First-principles data

r²SCAN run on MgZrAu4 (C2/m) finished: K0 = 129 GPa
r²SCAN run on KTa2Te4 (C2/m) finished: heat of formation = -0.62 eV per atom
r2SCAN+rVV10 run on LaPdSb2 (P4/nmm), (102) surface finished: γ_surf = 0.93 J m⁻²
r2SCAN+D4 run on Bi2TeSe6 (C2/m), (40-1) surface finished: γ_surf = 0.14 J m⁻²
r²SCAN run on Sc6Ga2O (Fm-3m) finished: γ (most stable face and termination) = 1.14 J m⁻², work function of the most stable termination of the lowest-energy surface = 3.12 eV
r2SCAN+rVV10 run on LaOS (Cmce) finished: mass density = 5.35 g/cc, decomposition energy (negative if stable) = -1 meV/atom, energy of cohesion = 6.33 eV per atom
r2SCAN+rVV10 run on Cd3Pd(H2PO3)8·4H2O (P1) (remark: the magnetic order is undecided) finished: total magnetic moment per atom = 0.03 μ_B/atom
r²SCAN run on Y2Rh9B6 (P6/mmm) finished: average volume per atom = 13.5 Å³/atom
r²SCAN run on Ni2HfSi (P63/mmc), (0001) surface finished: ΔE_H* (r2SCAN) = -1.09 eV, ΔE_S* (r2SCAN) = -4.271 eV, r2SCAN adsorption energy of H relative to that of S = 3.18 eV
r²SCAN run on Ba3MgSi2O8 (C2/c), (001) surface finished: E_vac − E_VBM = 5.49 eV
r²SCAN run on beta-cadmium monouranate finished: heat of formation = -2.66 eV per atom
HSE run on OII-hafnium(IV) oxide finished: theoretical direct band gap = 4.98 eV, bandgap calculated with spin–orbit coupling (SOC) = 4.92 eV [measured: HfO2 (amorphous): band gap = 5.7 eV (electron energy loss spectroscopy); HfO2 (monoclinic, P21/c): smallest direct gap = 5.61 eV (powder, 300 K, diffuse reflectance)]
r²SCAN run on Ba2SrTeO6 (Fm-3m) finished: heat of formation = -2.55 eV per atom
HSE run on 10H-SiC (P3m1) (remark: without LO-TO splitting) finished: maximum zone-center phonon frequency (no LO-TO splitting) = 980 cm-1 [measured: SiC (3C (zinc blende), F-43m): highest zone-centre phonon = 797.5 cm⁻¹ (292 K, FTIR reflectance)]
r²SCAN run on LiRu3Al4 (P4/mmm), nonmagnetic calculation finished: heat of formation = -0.67 eV per atom
r2SCAN+rVV10 run on TlIn7Te4Se16 (I-4) finished: K0 = 25 GPa